How well do first-principles methods describe V3Sb2 (R-3m)?

Band gap
- calculated, rev-vdW-DF2: 0.00 eV
- calculated, PBE: 0.00 eV
- calculated, LDA: 0.00 eV
- calculated, r2SCAN+SOC: 0.00 eV
- calculated, optB86b-vdW: 0.00 eV
- calculated, WC: 0.00 eV
- calculated, revTPSS: 0.00 eV
- calculated, SCAN: 0.00 eV
- calculated, r²SCAN: 0.00 eV
- calculated, r2SCAN+rVV10: 0.00 eV
- calculated, PBEsol: 0.00 eV
- calculated, MS2: 0.00 eV
- experiment: 0 eV (a metal, no gap)

Lattice constant c
- calculated, r²SCAN: 20.45 Å
- experiment: 20.35 Å (Fe3Sn2 type, X-ray diffraction)
- experiment: 20.337 Å (295 K, powder XRD)
- experiment: 20.353 Å (295 K, powder XRD)

Lattice constant a
- calculated, r²SCAN: 5.491 Å
- experiment: 5.551 Å (Fe3Sn2 type, X-ray diffraction)
- experiment: 5.554 Å (295 K, powder XRD)
- experiment: 5.544 Å (295 K, powder XRD)